First-principles data

| formula | space group | system | functional | remark | result | experimental value |
|---|---|---|---|---|---|---|
| monoclinic AlGa2BiP4 | #6 | - | GFN1-xTB (tight binding) | - | V/N 22.9 Å³/atom | - |
| orthorhombic Al4MoNb | #22 | - | SevenNet-l3i5 (machine-learned potential) | without LO-TO splitting | highest phonon wavenumber at q = 0 (without LO–TO splitting) 344 cm-1 | - |
| tetragonal TiPbNa2O4 | #119 | - | DFT-PBE | - | formation energy from the elements -1.85 eV/atom | - |
| hcp Ni | #194 | -1.5% isotropic strain within the (0001) plane | DFT-PBEsol | - | minimum optical phonon frequency ω_min at the Γ point (imaginary modes negative) 135.3 cm-1 | - |
| trigonal Cd2AsCl | #156 | [0001] axis strained uniaxially by +1% | DFT-PBEsol | - | strain energy E_s 0.061 meV/atom; uniaxial stress (tension positive) 0.245 GPa | - |
| hexagonal AlN | #194 | starting from the P63/mmc structure | DFT-PBEsol | - | V/N 8.7 Å³/atom | AlN (P63mc): volume 10.43 Å³/atom (diffraction) |
| tetragonal Hf2CaSr2O7 | #107 | at 3 gigapascals | DFT-PBE | - | unit cell dimension a 4.094 Å; cell length c 20.53 Å; calculated density 6.604 g/cc; ⟨d_NN⟩ 2.158 Å; shortest center-to-vertex distance in the Sr coordination polyhedron 2.310 Å; longest Sr–X distance (X = first-shell neighbor) 2.902 Å | - |
| TaMo3S5Se3 | P3m1 | +1% biaxial strain in the (0001) plane | rev-vdW-DF2 | - | strain energy E_s 2.684 meV/atom; mean in-plane stress (negative in compression) 2.225 GPa | - |
| luzonite-type Ga0.75Al0.25As | - | biaxially strained by +2.4% in the (001) plane, cell otherwise fixed | RPBE+D4 | - | hole effective mass m_h* harmonically averaged over directions 0.109 m0; strain energy E_s 12.38 meV/atom; mean in-plane stress (negative in compression) 3.519 GPa | - |
| Ga3Se2S | - | sheet | HSE06@PBE | - | VBM depth below vacuum 6.41 eV | - |
| tetragonal AlGa2P3 | #119 | biaxially strained by +1.5% in the (001) plane, cell otherwise fixed | DFT-PBEsol | - | calculated smallest valence-to-conduction band gap at the same k-point 1.595 eV | - |
| C40 TaSi2 | P6222 | - | PW91 | - | D(E) averaged from about 0.2 eV below to about 0.2 eV above E_F 0.363 states/eV per atom | - |
| trigonal MoSSe | #164 | -4.5% isotropic strain within the (0001) plane | MACE-MPA-0+D3(BJ) (machine-learned potential) | - | strain energy E_s 77.47 meV/atom; mean in-plane stress (negative in compression) -15.71 GPa | - |
| trigonal ordered CuIn0.5Al0.5O2 | #164 | - | r²SCAN+rVV10 | - | formation energy from the elements -1.74 eV/atom | - |
| lautite (CuAsS) | - | - | DFT-PBEsol | doubtful: it includes the strain energy of another functional's geometry | formation energy from the elements -0.18 eV/atom | formation enthalpy -64.11 kJ/mol, or -0.2215 eV/atom (298 K, EMF with Cu+ solid electrolyte) |
| trigonal PbSiP2 | #156 | -0.5% isotropic strain within the (0001) plane | PBE+D3(BJ) | - | unit cell dimension a 3.701 Å; cell length c 8.469 Å; calculated density 4.912 g/cc; ⟨d_NN⟩ 2.344 Å; shortest center-to-vertex distance in the Si coordination polyhedron 2.205 Å; longest Si–X distance (X = first-shell neighbor) 2.335 Å | - |
| CuHFCl | R3m | -1% biaxial strain in the (0001) plane | PBE+D3(BJ) | - | unit cell dimension a 3.815 Å; calculated density 2.881 g/cc; ⟨d_NN⟩ 1.546 Å; shortest center-to-vertex distance in the H coordination polyhedron 0.956 Å; longest H–X distance (X = first-shell neighbor) 0.956 Å; (0001) out-of-plane strain 0.390 % | - |
| TaNb3S8 | P-6m2 | - | GFN1-xTB (tight binding) | - | D(E) averaged from about 0.4 eV below to about 0.4 eV above E_F 0.902 states/eV per atom | - |
| rhombohedral ordered Hg0.5Zn0.5Se0.5Te0.5 | #160 | - | DFT-PBE | doubtful | Voigt–Reuss–Hill shear modulus 13.68 GPa; Young's modulus (Voigt–Reuss–Hill average) 36.91 GPa; c11 57.86 GPa; c12 31.99 GPa; c13 28.16 GPa; c33 75.30 GPa | - |
| monoclinic Re2NbHf | #12 | - | SCAN | - | calculated E_gap 0.00 eV | - |
| trigonal Pb3Si | #156 | - | PET-OMat-S (machine-learned potential) | doubtful: it relaxed to a cell whose proportions differ from the given one's by over 8% | B_0 29 GPa | - |
| orthorhombic NiFe2 | #67 | - | WC | - | net magnetization 1.66 μB/atom | - |
| tetragonal Ni6CoMn | #123 | +1.6% isotropic strain within the (001) plane | DFT-PBEsol | - | net magnetization 1.10 μB/atom | - |
| trigonal InScYN3 | #156 | - | DFT-PBE | - | calculated smallest valence-to-conduction band gap at the same k-point 1.404 eV | - |
| L11 CuNi | #166 | -2% isotropic strain within the (0001) plane | DFT-PBEsol | - | average band velocity magnitude at E_F 3.774 10⁵ m/s; highest spin magnetic moment among all atomic sites 0.086 μ_B; mean in-plane stress (negative in compression) -9.252 GPa | - |
| 2H-WSe2 | - | +3% isotropic strain within the (0001) plane | PBE+D3(BJ) | without LO-TO splitting | highest phonon wavenumber at q = 0 (without LO–TO splitting) 297 cm-1 | unstrained WSe2 (P63/mmc): highest zone-centre phonon 310 cm⁻¹ (resonant Raman scattering) |
| Co2P | Fm-3m | - | DFT-PBEsol | - | unit cell dimension a 5.095 Å; calculated density 7.473 g/cc; ⟨d_NN⟩ 2.206 Å; shortest center-to-vertex distance in the P coordination polyhedron 2.206 Å; longest P–X distance (X = first-shell neighbor) 2.206 Å | Co2P (Pnma): density 7.546 g/cm³ (x-ray) |
| hcp V | #194 | - | RPBE | - | V/N 14.2 Å³/atom | V (Im-3m): volume 13.88 Å³/atom (diffraction) |
| monoclinic CdSnO2 | #8 | constrained to the SnZnO2 lattice | PBE+D3 | - | calculated smallest valence-to-conduction band gap at the same k-point 1.321 eV | - |
| cubic GaAs | - | - | MS2 | without LO-TO splitting | highest phonon wavenumber at q = 0 (without LO–TO splitting) 274 cm-1 | highest zone-centre phonon 268.2 cm⁻¹ (far-infrared ellipsometry) |
| tetragonal ordered CaHf0.5Zr0.5O3 | #123 | - | DFT-r2SCAN | - | calculated density 5.383 g/cc; ⟨d_NN⟩ 2.213 Å; unit cell dimension a 4.097 Å; cell length c 8.195 Å; ⟨d_NN⟩ (Ca site, 12-fold coordination) 2.897 Å | - |
| tetragonal Mn2Sr2O5 | #123 | ↑↓↑↓ spin stacking of (100) planes | DFT-PBEsol | - | calculated density 5.630 g/cc; ⟨d_NN⟩ 2.041 Å | - |